{"compound": "triclinic Li2Mo3S4", "space_group": "P1, triclinic", "method": "r²SCAN+rVV10", "bulk modulus K [GPa]": 78}
{"compound": "orthorhombic Nd2Mo3O12", "space_group": "Pbcn, orthorhombic", "method": "DFT-r2SCAN", "volume [Å3/atom]": 23}
{"compound": "monoclinic Sc6GeS3", "space_group": "P2_1/m, monoclinic", "method": "DFT-r2SCAN", "G [GPa]": 45, "Young's modulus E [GPa]": 115}
{"compound": "tetragonal VBO4(100)", "space_group": "I-4, tetragonal", "method": "r²SCAN+rVV10", "surface energy [J/m2]": 0.4}
{"compound": "Mg16Sn15SiAs16P16", "space_group": "C2", "method": "HSEsol", "calculated electronic band gap [eV]": 1.8}
{"compound": "tetragonal Pb2IrO6", "space_group": "P4_2/mnm, tetragonal", "method": "DFT-r2SCAN", "remark": "the magnetic order is undecided", "largest atomic magnetic moment [μ_B]": 0.51, "magnetic polarization J [T]": 0.11, "magnitude of the spin polarization at the Fermi level [%]": 59, "lowest energy among non-FM spin configurations, referenced to FM [meV per magnetic atom]": 4}
{"compound": "rhombohedral ordered Zr0.25Ti0.75N", "space_group": "R-3m, rhombohedral", "method": "DFT-r2SCAN", "bulk modulus K [GPa]": 282}
{"compound": "monoclinic SrGeSe2", "space_group": "P2_1/c, monoclinic", "method": "DFT-HSE06", "calculated electronic band gap [eV]": 2.0}
{"compound": "orthorhombic C2S2F4", "space_group": "Pbca, orthorhombic", "method": "HSE06+D3", "calculated minimum vertical gap between the valence and conduction bands [eV]": 4.72, "ρ [g/cc]": 2.14, "energy above the lowest-energy combination of other phases [meV/atom]": 284}
{"compound": "orthorhombic Mg2ZnO3(110)", "space_group": "Cmc2_1, orthorhombic", "method": "the study of adsorption in HSE06 (starting from r²SCAN's structures)", "remark": "at this coverage", "DFT-HSE06 adsorption energy of atomic hydrogen [eV]": 0.797}
{"compound": "CaB4", "space_group": "P4/mbm", "method": "DFT (LDA)", "bulk modulus K [GPa]": 157}
{"compound": "MgGa2GeN4", "space_group": "Pmn21", "system": "ion: Cu, by: interstitial, directions: 1", "method": "HSE06 (on a learned potential's structures, which DFT didn't relax again where its forces were small, with any size correction from that potential's own relaxations, and in HSE06's lattice)", "copper interstitial migration energy along the most favorable pathway (HSE06) [eV]": 0.288}
{"compound": "monoclinic Sc6Zr2O", "space_group": "C2/m, monoclinic", "method": "DFT-r2SCAN", "net spin moment [μ_B/atom]": 0.0}
{"compound": "orthorhombic SrBi4Ti4O15", "space_group": "Cmc2_1, orthorhombic", "method": "DFT-r2SCAN", "G [GPa]": 56, "Young's modulus E [GPa]": 138}
{"compound": "Ba5Bi5O13", "space_group": "C2", "method": "DFT-HSE06", "calculated minimum vertical gap between the valence and conduction bands [eV]": 0.71, "calculated electronic band gap E_g with SOC included [eV]": 0.62}
{"compound": "ScRuP", "space_group": "Pnma", "system": "(101) surface", "method": "DFT-r2SCAN", "surface energy [J/m2]": 1.7}
{"compound": "orthorhombic SrRh2O4", "space_group": "Pmmn, orthorhombic", "method": "DFT-HSE06", "calculated electronic band gap [eV]": 3.2}
{"compound": "CeNi4Zn", "space_group": "P-6m2", "system": "(21-31) surface", "method": "DFT-r2SCAN", "surface energy [J/m2]": 1.7}
{"compound": "orthorhombic Nd3TaO7(011)", "space_group": "C222_1, orthorhombic", "method": "DFT-r2SCAN", "remark": "4f levels left out", "ionization potential (IP) [eV]": 6.0}
{"compound": "tetragonal PdAu(213)", "space_group": "I4_1/amd, tetragonal", "method": "DFT-r2SCAN", "surface energy [J/m2]": 1.5}
{"compound": "orthorhombic AlOF", "space_group": "Pnma, orthorhombic", "system": "H interstitial", "method": "r²SCAN, against HSE06's band edges", "donor ionization energy [eV]": 2.40, "acceptor ionization energy [eV]": 4.87, "depth of the deepest CTL from the closest band edge [eV]": 2.40, "E_f(H_i⁺, E_F = E_VBM) [eV]": -1.86}
{"compound": "cubic ordered Mg0.25Zn0.75S", "space_group": "P-43m, cubic", "method": "DFT-HSE06", "calculated electronic band gap [eV]": 3.5, "observed": "Mg0.25Zn0.75S (alloy, P63mc): band gap = 3.95 eV (film, 300 K, optical transmission)"}
{"compound": "rutile TiO2", "method": "DFT-r2SCAN", "E_form [eV/atom]": -3.3, "observed": "formation enthalpy = -943.9 kJ/mol (298 K, CODATA review of thermochemical data)"}
{"compound": "rhombohedral Fe2Ir3", "space_group": "R-3m, rhombohedral", "method": "DFT-r2SCAN", "E_form [eV/atom]": -0.1}
{"compound": "trigonal SrZn4O5", "space_group": "P3m1, trigonal", "method": "DFT-HSE06", "calculated minimum vertical gap between the valence and conduction bands [eV]": 1.58}
{"compound": "monoclinic K2Cu4S3", "space_group": "C2/m, monoclinic", "method": "DFT-HSE06", "calculated electronic band gap [eV]": 1.1}
{"compound": "tetragonal AgIn2AsS2", "space_group": "I-4m2, tetragonal", "method": "DFT-r2SCAN", "ρ [g/cc]": 5.09, "energy above the lowest-energy combination of other phases [meV/atom]": 33, "cohesive energy per atom [eV/atom]": 3.23}
{"compound": "orthorhombic AuAl16Ti7O40", "space_group": "Fmm2, orthorhombic", "method": "DFT-r2SCAN", "remark": "the magnetic order is undecided", "largest atomic magnetic moment [μ_B]": 0.31, "magnetic polarization J [T]": 0.02, "lowest energy among non-FM spin configurations, referenced to FM [meV per magnetic atom]": 0.0}
{"compound": "monoclinic ScTi5N6", "space_group": "C2/m, monoclinic", "method": "DFT-r2SCAN", "surface energy γ of the lowest-energy face in its most stable termination [J/m2]": 1.47, "work function ϕ of the energetically favoured termination of the easiest-to-form crystal face [eV]": 2.55}
{"compound": "orthorhombic BaGd2NiO5", "space_group": "Immm, orthorhombic", "method": "DFT-HSE06", "calculated minimum vertical gap between the valence and conduction bands [eV]": 3.79}
{"compound": "monoclinic Li2Nb4O11", "space_group": "C2/c, monoclinic", "method": "DFT-r2SCAN", "bulk modulus K [GPa]": 148}
{"compound": "TiTe3", "space_group": "P21/m", "system": "(10-1) surface", "method": "r²SCAN+D4", "surface energy [J/m2]": 0.2}